First-principles data

argutite (GeO2), (100) slab, slab thickness = 6.6 Å by HSE06@PBE -> theoretical smallest valence-to-conduction band gap at the same k-point 4.152 eV [observed: bulk GeO2 (rutile, P42/mnm): optical gap 5.35 eV (direct-allowed transition)]
CaCu5-type Ni5Y, neutral Ni vacancy (VNi) (8-fold site), supercell size: 36 atoms by DFT-r2SCAN -> density of states within about 0.4 eV of the Fermi energy 0.916 states/eV per atom, spin polarization near the Fermi level -53.62 %, net magnetic moment of the simulation cell (spin only) 11.22 μB, largest atomic spin magnetic moment 0.563 μB
Ir-Cu-Al compound IrCu5Al4 [C2/m], (010) slab, slab thickness = 4.0 Å by DFT-PBE -> theoretical E_gap 0.00 eV
MoB [I41/amd], (110) surface, 6.6 Å film by DFT-PBE (remark: doubtful: it includes the strain energy of another functional's geometry) -> surface energy per unit area 2.74 J m-2
CoAuSi2 [Pmn21], (100) surface, 10.5 Å film by BLYP (remark: doubtful: it includes the strain energy of another functional's geometry) -> surface energy per unit area 0.70 J m-2
η-Zn2Mg, Li replacing Mg (LiMg), Li doping level: 25% by DFT-r2SCAN -> density of states within about 0.4 eV of the Fermi energy 0.257 states/eV per atom
wurtzite CdS, (11-20) slab, slab thickness = 10.5 Å by Stillinger-Weber (force field) -> surface energy per unit area 0.92 J m-2
Ga2NP [P3m1], Ge substituting for P, 1 in 9 by DFT-PBEsol -> density of states within about 0.4 eV of the Fermi energy 0.114 states/eV per atom
ordered GeSe0.5S0.5, two-dimensional structure by LAK -> electron affinity 3.05 eV
hafnium selenide (HfSe2) [P2_1/c], (001) slab, slab thickness = 9.7 Å by DFT-PBEsol -> theoretical smallest valence-to-conduction band gap at the same k-point 1.022 eV [observed: bulk HfSe2 (1T, P-3m1): smallest direct gap 2.02 eV (reflectivity)]
Ti2CTe2 [I4/mmm], Sb replacing Te (SbTe), substituted fraction x = 1/10 by r²SCAN+rVV10 -> unit cell dimension a 4.137 angstrom, lattice parameter c 13.14 angstrom, mean distance between the dopant and its 4 nearest neighbours 2.830 angstrom, ΔV/V (per-atom volumes) -0.425 %
Ga3P2Sb [Imm2], (010) slab, slab thickness = 6.1 Å by DFT-PBE -> surface energy per unit area 0.72 J m-2
Pd-Ni compound Pd2Ni5 [C2/m] by PET-OMat-S (machine-learned potential) -> ΔHf 0.03 eV/atom
Na3Cl2I [P-3m1] by DFT-PBEsol -> theoretical largest Eg near the Fermi energy 2.851 eV, theoretical HOMO-LUMO energy gap ΔEHL 2.851 eV
ordered Cs0.5Rb0.5H [R-3m], (11-20) slab, slab thickness = 8.8 Å by HSE06@PBE -> electron affinity 0.79 eV
ε-SnAg3 [Pmmn], (100) slab, slab thickness = 7.3 Å by DFT-PBE -> E_vac − EF 4.35 eV